Q: What does rigid-ion Morse (force field) give for ZrTiO4 (space group I-4m2) (remark: without LO-TO splitting)?
A: The highest-frequency Γ mode without LO–TO splitting is 939 cm⁻¹.
As measured, ZrTiO4 (zirconium titanate, Zr/Ti disordered, Pbcn) has a highest zone-centre phonon of 790 cm⁻¹ (powder, Raman spectroscopy).

Q: What does rev-vdW-DF2 give for a 2D sheet of thallium iodide (biaxially strained in plane by +6%)?
A: The computed E_g^dir is 2.880 eV.

Q: What does DFT (PBEsol) give for AlCdInO4 (space group R3m) (at 7.5 GPa) (remark: without LO-TO splitting)?
A: The highest-frequency Γ mode without LO–TO splitting is 710 cm⁻¹.

Q: What does PET-OMat-S (machine-learned potential) give for rutile titanium dioxide (space group P4₂/mnm, No. 136) ((001) plane strained biaxially by +1.5%, remaining dimensions unchanged)?
A: The lowest optical phonon frequency at Γ (imaginary shown as negative) is -164.0 cm⁻¹.

Task: estimate the DFT (PBEsol) result for ordered Cd₀.₅Zn₀.₅Te (space group P4̄m2, No. 115) (-1.2% equibiaxial strain in (110)).
Answer: electron band mass 0.07 m_0

Task: estimate the RPBE result for CoNi₂Si₆ (space group Immm, No. 71) ((001) plane strained biaxially by +1.5%, remaining dimensions unchanged).
Answer: N(E_F) 0.157 states/eV per atom

Q: What does PBE+D3(BJ) give for Cd₂Ti₂P₃Cl₃ (space group C2/m, No. 12)?
A: The lowest optical phonon frequency at Γ (imaginary shown as negative) is -75.98 cm⁻¹.

Q: What does r2SCAN meta-GGA give for BaPbSn₂O₆ (space group P4/mmm, No. 123) (-1.6% [110] uniaxial strain)?
A: The computed band gap is 2.0 eV.

Task: estimate the PBE+D3(BJ) result for chromium trioxide (space group Ama2, No. 40) (+2% [100] uniaxial strain).
Answer: E_strain 1.488 meV per atom and tension-positive uniaxial stress 1.818 GPa

Q: What does DFT (PBE) give for Na₃ScF₂Cl₄ (space group I4/mmm, No. 139) (remark: doubtful)?
A: The electron band mass is 2.66 m_0.

Task: estimate the PET-OMat-S (machine-learned potential) result for HfTi₂N₃ (space group P3̄m1, No. 164).
Answer: formation energy from the elements -1.8 eV atom⁻¹

Task: estimate the DFT (PBEsol) result for CdSnO3 (space group R32) (+2.25% uniaxial strain along [1-100]).
Answer: electron band mass 0.15 m_0

Task: estimate the rigid-ion Morse (force field) result for ordered Sn₀.₅Ge₀.₅O₂ (space group I4₁/a, No. 88).
Answer: V/N 11 A^3/atom

Task: estimate the GFN1-xTB (tight binding) result for bismuth telluride (space group R3̄m, No. 166) (-0.8% equibiaxial strain in (0001)).
Answer: lowest optical phonon frequency at Γ (imaginary shown as negative) 45.66 cm⁻¹

Task: estimate the SCAN result for manganese sulfide (space group I4̄m2, No. 119).
Answer: largest single-site spin moment (m_max) 4.252 μB
Experimentally, MnS (α, Fm-3m) has an ordered moment of 5 μB (for Mn, low temperature, neutron diffraction).

Q: What does r²SCAN+rVV10 give for a 2D sheet of VSeTe (+2% uniaxial strain along the shortest lattice vector)?
A: The electron affinity χ is 5.1 eV.